Crystal; Symmetry; System; experiment; Theory; Remark; Result
NiSbAs; Pmn2_1; neutral N interstitial (N_i), 24-site supercell; -; HSE06; -; N(E) within ~0.4 eV of E_F 0.310 states/eV per atom
ordered Sr0.5Ca0.5LaIn2; R-3m; Ga atom occupying an In lattice site (GaIn) (14-fold site), 1 out of 16; -; PBEsol; -; N(E) within ~0.4 eV of E_F 0.698 states/eV per atom
ordered W0.5Mo0.5Te2; Cmm2; freestanding sheet, 2 ML; -; r2SCAN; -; electron band mass 0.41 m_0
VIr3; P63/mmc; (10-10) surface, 9.4 Å film; -; r2SCAN+SOC; -; N(E) within ~0.2 eV of E_F 0.743 states/eV per atom
ordered Zn0.5Hg0.5S0.25Se0.75; Cm; -; -; Stillinger-Weber (force field); -; average volume per atom 24.6 Å^3/atom
Tl3AgTe2; P2_1/c; Pb atom occupying a Tl lattice site (PbTl) (12-fold site), 1 out of 12; -; HSE06; -; "calculated widest DOS gap near the Fermi level E_F 0.901 eV; calculated energy gap between occupied and unoccupied states 0.000 eV"
LiBaSb; P63/mmc; -; -; r2SCAN; -; "calculated widest DOS gap near the Fermi level E_F 0.920 eV; calculated energy gap between occupied and unoccupied states 0.920 eV"
Sn2MoNbS8; Pmm2; -; -; HISS+SOC; -; N(E) within ~0.4 eV of E_F 0.252 states/eV per atom
ordered GaTe0.5Se0.5; P-6m2; -; GaTe0.5Se0.5 (alloy, monoclinic, C2/m): band gap 1.8 eV (nanostructure, photoluminescence); HSE06+D3(BJ); -; "calculated widest DOS gap near the Fermi level E_F 0.777 eV; calculated energy gap between occupied and unoccupied states 0.777 eV"
ordered Cs2Cd0.5Hg0.5Te2; I222; -; -; HSE06; -; E_form -0.98 eV per atom
Pt2LaSrP2; P6_3/mmc; neutral P on the Pt site (PPt), 36-atom supercell, elemental reference states; -; r2SCAN+D3(BJ); -; ΔE_f 1.45 eV
ordered Ga0.5Al0.5P0.75Sb0.25; P3m1; Ge atom occupying an Al lattice site (GeAl) (next to 3 P and 1 Sb), doped with 12.5% germanium; -; HSE06; doubtful; "total spin magnetic moment of the cell 0.500 μ_B; largest on-site spin moment 0.079 μ_B"
MnWVTi (110); F-43m; film thickness 4.2 Å; -; HSE06; -; calculated band gap 0.00 eV
Co4Y2Si3P; P4mm; neutral Si monovacancy (VSi) (site 3 of 3), 40-site supercell; -; PBEsol+DMFT; -; "largest paramagnetic-state d-shell local moment at long times 0.274 μ_B; largest instantaneous d-shell moment m_inst 1.391 μ_B"
Sr2SeBr2; -; Te atom occupying a Br lattice site (TeBr) in a sheet, 1 out of 14; -; HSE03; doubtful: differences from other cells or methods may come from unequal k-meshes, smearings or other settings; largest on-site spin moment 0.557 μ_B
B2CV6; R-3; -; -; r2SCAN; -; N(E) within ~0.4 eV of E_F 0.708 states/eV per atom
Tl2MnSnTe4; I-42m; (100) surface, 12.6 Å film; -; r2SCAN; not the ground state; E_vac − E_CBM 4.54 eV
CaN6; Fddd; -; -; r2SCAN; -; calculated band gap 3.89 eV
ordered Ba0.5Ca0.5PtGa; P-3m1; neutral Ca on the Ga site (CaGa), 24-atom supercell, elemental reference states; -; HSE06; doubtful: it includes the strain energy of another functional's geometry; ΔE_f 1.11 eV
palmierite-type V2Sr3O8; -; Pb atom occupying a Sr lattice site (Pb_Sr) (10-fold site), 1 out of 6; undoped V2Sr3O8 (R-3m): optical gap 3.75 eV (powder, diffuse reflectance edge); r2SCAN+rVV10; -; "calculated widest DOS gap near the Fermi level E_F 3.915 eV; calculated energy gap between occupied and unoccupied states 3.915 eV"
AgRuScY; P4mm; neutral B interstitial (B_i), 32-site supercell; -; r2SCAN; -; largest atomic shift in the host crystal 0.226 Å
ordered Ga0.375Al0.625P0.875As0.125; R3m; -; -; HSE06; -; "calculated widest DOS gap near the Fermi level E_F 2.141 eV; calculated energy gap between occupied and unoccupied states 2.141 eV"
Ca2HfPt4Ga3; P-4m2; neutral Hf interstitial, 30-atom cell, from the pure elements; -; HSE06; doubtful: it includes the strain energy of another functional's geometry; ΔE_f 2.71 eV
Ga2Pt4Ca3; C2/m; -; -; SevenNet-l3i5 (machine-learned potential); -; B_0 79 GPa